Simulation summary

[PBEsol] CsC2O2 in C2/m, monoclinic: lattice constant a = 11.17 Å, lattice constant b = 7.005 Å, lattice constant c = 4.769 Å, density = 3.365 g/cm³, mean distance to the nearest neighbour = 1.611 Å, β of the conventional cell = 91.04 °; vs experimental value: a = 11.177, b = 7.045, c = 4.742 Å (295 K, X-ray powder diffraction, on the paper's own axes)